First-principles data

- Heusler Co2MnGa, biaxial ε_∥ = -2%, (111) plane: PBEsol volume 10.9 Å³/atom
- Zr4AuIn3 (P4/mmm): r²SCAN volume 21.3 Å³/atom
- Ga2PSb (R3m, no. 160): optB88-vdW volume 25.2 Å³/atom
- Si5C (Imm2, no. 44): r²SCAN volume 16.3 Å³/atom
- indium aluminum nitride (InAlN2) (P3m1, no. 156), +0.5% [0001] uniaxial strain: PET-MAD-S 1.6 (machine-learned potential) volume 12.9 Å³/atom
- Ga2Al2As2PSb (P2): r²SCAN volume 23.7 Å³/atom
- PtAu3 (Pmm2): PET-OMAD-S (machine-learned potential) volume 16.4 Å³/atom
- Hg2ZnSSe2 (P3m1, no. 156): r2SCAN+rVV10+SOC volume 25.4 Å³/atom
- ZrScRh10 intermetallic (C2/m, no. 12), -1.5% [100] uniaxial strain: HISS volume 14.3 Å³/atom
- gadolinium scandium oxide (GdScO2) (R-3m, no. 166), under 12 GPa: r²SCAN volume 15.9 Å³/atom
- scandium sulfide (Sc2S) (P-3m1, no. 164): vdW-DF-cx volume 20.2 Å³/atom
- MgZrIrIn intermetallic (F-43m, no. 216), biaxial ε_∥ = -1.5%, (001) plane: optB88-vdW volume 18.1 Å³/atom
- magnesium mercury zinc sulfide (MgHg2Zn3S6) (P3m1, no. 156), under 1 GPa: PBEsol volume 21.4 Å³/atom
- Au2AgZn (Pm): PBEsol volume 16.2 Å³/atom
- In3SbTe2 (I4/mmm, no. 139): MACE-MPA-0 (machine-learned potential) volume 30.0 Å³/atom
- MoSeTe (R3m): r2SCAN+rVV10 volume 23.1 Å³/atom
- zirconium titanium selenide (ZrTiSe4) (P2/m, no. 10), biaxial ε_∥ = -3%, (100) plane: HSE06+D3(BJ) volume 21.0 Å³/atom [observed: unstrained ZrTiSe4 (P2/m): volume 23.13 Å³/atom (diffraction)]
- Ag2GeSiSe4 (Fmm2): rMS-RPBEl volume 25.5 Å³/atom
- Hg2SnSiBi4 (I-4): LDA volume 34.3 Å³/atom
- TaHf2S2Se4 (P3m1): rVV10 volume 23.7 Å³/atom
- FrYSe2 (R-3m), -1.6% uniaxial strain along [11-20]: PBEsol volume 31.7 Å³/atom
- Ag2GeTe2S (Cmc2_1, no. 36), under 2 GPa: GAM volume 29.4 Å³/atom
- hafnium nickel silicide (HfNiSi) (P4/nmm, no. 129): PET-OMat-S (machine-learned potential) volume 14.9 Å³/atom
- Ca2PI (R-3m, no. 166): PBEsol volume 28.5 Å³/atom [observed: volume 29.75 Å³/atom (diffraction)]